Computed values

LDA run on orthorhombic Nb1 P1 S1(0 0 1) slab in Immm, 17.8 Å thick film finished: density of states within about 0.2 eV of the Fermi level = 0.440 states/eV per atom
GGA-PBEsol run on FeMoSi2 in P21, (100) surface, 9.3 Å film finished: density of states within about 0.2 eV of the Fermi level = 0.846 states/eV per atom, spin polarisation near the Fermi level = 0.22 %, largest spin moment on one atom = 1.525 μB
PBE+D3(BJ) run on CuSe2 in Pnnm, (010) surface, 12.5 Å film finished: density of states within about 0.2 eV of the Fermi level = 0.526 states/eV per atom
GGA-PBE run on orthorhombic Co1 Ge1 Ni1 Si1(0 1 0) slab in Pmc21, 5.8 Å thick film finished: density of states within about 0.2 eV of the Fermi level = 0.447 states/eV per atom
r²SCAN run on cubic Al1 Cu2 Ni1(1 1 0) slab in F-43m, 8.1 Å thick film finished: density of states within about 0.2 eV of the Fermi level = 0.389 states/eV per atom
vdW-DF2 run on rhombohedral tantalum disulfide in R-3m, sheet, 2L finished: density of states within about 0.2 eV of the Fermi level = 0.654 states/eV per atom
GGA-PBEsol run on cubic Ga3 Li1(1 1 1) slab in Pm-3m, 9.3 Å thick film (remark: doubtful) finished: density of states within about 0.2 eV of the Fermi level = 0.354 states/eV per atom
GGA-PBE run on LaMn2Si2 in I4/mmm finished: density of states within about 0.2 eV of the Fermi level = 0.610 states/eV per atom, spin polarisation near the Fermi level = -12.48 %, largest spin moment on one atom = 1.885 μB; vs observed: ordered moment = 2.74 μB (for Mn, 4.2 K, neutron powder diffraction)